Calculated properties

r2SCAN meta-GGA predicts that CaZr$_{2}$Ir$_{2}$ (I4/mmm, No. 139) has a volume per atom of 22 Å3/atom.

r2SCAN meta-GGA gives Pr5Si4 (P41212) a volume per atom of 27 Å3/atom. When it is measured, the volume is 25.97 Å³/atom (diffraction).

r2SCAN meta-GGA gives KSbClF$_{3}$ (Pbca, No. 61) a volume per atom of 20 Å3/atom.

r2SCAN meta-GGA gives Tm$_{4}$PtGe$_{3}$ (Pmm2, No. 25) a volume per atom of 22 Å3/atom.

r²SCANh gives AgCu$_{2}$AsTe$_{4}$ (I$\bar{4}$2m, No. 121) a volume per atom of 28 Å3/atom.

r2SCAN meta-GGA gives Fe31Pd32Sb (I4/mmm) a volume per atom of 14 Å3/atom.

r2SCAN meta-GGA predicts that CaScAs (I4/mmm) has a volume per atom of 24 Å3/atom.

r²SCAN+rVV10 predicts that HfSe$_{5}$ (Cmcm, No. 63) has a volume per atom of 26 Å3/atom.

HSE06 hybrid DFT gives Cu$_{2}$MgSnTe$_{4}$ (I$\bar{4}$2m, No. 121) a volume per atom of 30 Å3/atom.

r²SCANh gives LaY$_{3}$Bi$_{8}$Ta$_{4}$O$_{28}$ (P2/m, No. 10) a volume per atom of 15 Å3/atom.

r²SCAN+rVV10 gives LiGa$_{3}$As$_{2}$Te$_{2}$ (P$\bar{4}$m2, No. 115) a volume per atom of 26 Å3/atom.

r2SCAN meta-GGA predicts that moganite (SiO2) (C2/c) has a volume per atom of 13 Å3/atom. Experiment gives it a volume of 12.67 Å³/atom (298 K, diffraction).